formula  symmetry  experiment  functional  largest atomic spin magnetic moment [μB]
FeKSe$_2$  C2/c  ordered moment = 3 μB (powder, for Fe, neutron diffraction)  LDA+U  3.556